Computed values

NaGeF2Br (P21/m); TASK (remark: doubtful); electron effective mass: 1.08 electron masses
Y₂PTe (P6₃/mmc), dysprosium incorporated on the yttrium sublattice, 1-in-16 replacement; PET-OMat-S (machine-learned potential); substitution energy: 0.1 eV
ScPt4Al3 (R-3m), (11-20) surface, 4.3 Å film; HSE12s (remark: doubtful: it includes the strain energy of another functional's geometry); surface energy: 1.6 J/m²
As (P3̄m1), 2D slab, 2 monolayers; rVV10; electron affinity: 4.3 eV
4H-AgI (P6₃mc), 2D slab, 2 monolayers; r2SCAN+D3(BJ); electron affinity: 3.7 eV
16H polytype of CdI₂ (P6₃mc), 2D slab, 1-layer-thick film; r2SCAN+rVV10; electron affinity: 3.8 eV
MnCo₆P₄ (P6̄m2), neutral cobalt monovacancy (11-fold site), supercell size: 33 atoms, reference: pure elements; DFT (PBEsol); formation energy: 1.4 eV
Ba3ScHf2O9 (P-3m1), neutral O vacancy (next to 1 Hf and 1 Sc), 30-atom cell, from the pure elements; DFT (r2SCAN); formation energy: 0.4 eV
Ti6HfCN6 (R3m); DFT (r2SCAN); formation energy: -1.8 eV per atom
Cs2TlCl5 (I4mm), (100) surface, 7.7 Å film; DFT (PBEsol); ionization energy: 7.2 eV
YAlCO (P6₃mc); BEEF-vdW; electron effective mass: 0.50 electron masses
Nb (Im-3m), Lu substituting for Nb, 1 in 32; DFT (r2SCAN); density of states within about 0.4 eV of the Fermi level: 1.385 states/eV per atom
ordered LaSe₀.₈S₀.₂ (I4/mmm); DFT (PBEsol); density of states within about 0.2 eV of the Fermi level: 0.580 states/eV per atom
ramsdellite TiO2 (Pnma), Cr substituting for Ti, 1 in 8; hybrid DFT (HSE06); substitution energy: 4.2 eV
cubic antiperovskite Ca3GeO (Pm-3m), C substituting for O, 1 in 8; N12 (remark: doubtful: the moment doesn't fit the electron count, so bands are partly filled on this k-mesh); net spin moment of the cell: 1.238 μB; largest spin moment on one atom: 0.133 μB
TaNb₂SiC₄ (P3m1), neutral antisite tantalum on the silicon sublattice, 32-site supercell; DFT (PBEsol); density of states within about 0.4 eV of the Fermi level: 0.406 states/eV per atom
tetragonal LaVO₄ (I4₁/amd), iridium incorporated on the vanadium sublattice, 1-in-6 replacement; DFT (PBEsol); computed widest gap near the Fermi level: 1.583 eV; computed gap between filled and empty levels: 0.367 eV; vs measured: undoped LaVO4 (monoclinic monazite, P21/c): band gap 3.5 eV (powder)
ZrSe₂I₂, tellurium incorporated on the selenium sublattice (site 1 of 2) in a sheet, 1-in-12 replacement; SCAN+rVV10 (remark: doubtful); electron affinity: 4.5 eV
ScFe4Si2 (P42/mnm), (001) surface, 7.4 Å film; hybrid DFT (HSE06) (remark: doubtful); work function: 4.4 eV
BaMg₂AuZn(100) slab (I4mm), film 4.5 angstroms in thickness; optB88-vdW; computed band gap: 0.0 eV
YZnSn (P6₃/mmc), lanthanum incorporated on the yttrium sublattice (next to 6 Zn), 1-in-12 replacement; DFT (PBEsol); substitution energy: 0.1 eV
AgInSe₂ (R3̄m), bismuth incorporated on the selenium sublattice, with 12.5% bismuth; optB88-vdW; density of states within about 0.4 eV of the Fermi level: 0.330 states/eV per atom
YWN3 (Cmcm), (001) surface, 12.0 Å film; DFT (PBEsol); surface energy: 1.2 J/m²
Ca2LaN2 (R-3m); DFT (r2SCAN); formation energy: -1.1 eV per atom